Simulation summary

We ran DFT (PBEsol) on FeS in P63/mmc and found that its total magnetic moment per atom is 0.08 μB per atom.
We ran DFT (PBE) on CsCl-type FeRh ((001) in-plane biaxial strain of -3%) and found that its total magnetic moment per atom is 2.08 μB per atom. As measured, unstrained FeRh (CsCl-type, Pm-3m) has a saturation moment per atom of 1.85 μB (polycrystal, 52.0 at.% Rh; high-temperature ferromagnetic phase, extrapolated to 0 K, magnetization).
We ran DFT-LDA on MnPtSb in P4_2/mmc and found that its total magnetic moment per atom is 1.44 μB per atom. When MnPtSb (C1b, F-43m) is measured, the saturation moment per atom is 1.38 μB.
We ran DFT (PBEsol) on LaYCr2O6 in R3 (uniaxial strain ∥ [0001]: +2%) and found that its total magnetic moment per atom is 0.00 μB per atom.
When LaMnSi2 in Cmcm (biaxially strained by +3.6% in the (100) plane, cell otherwise fixed) is calculated with DFT (PBE), the total magnetic moment per atom is 0.49 μB per atom. Measurements on LaMnSi2 (Cmcm) find a net moment of 0.45 μB/atom (extrapolated to infinite field, at 4.2 K, by magnetic measurements, on a polycrystal).
We ran LDA (VWN) on CrMoN2 in P4/mmm and found that its total magnetic moment per atom is 0.50 μB per atom.
When Fe3CoMnNi in P4mm (at the lattice parameters of Fe3CoPdNi) is calculated with DFT (PBEsol), the total magnetic moment per atom is 2.02 μB per atom.
We ran PBEsol+U on Cs3CuF5 in P4/mbm and found that its total magnetic moment per atom is 0.11 μB per atom.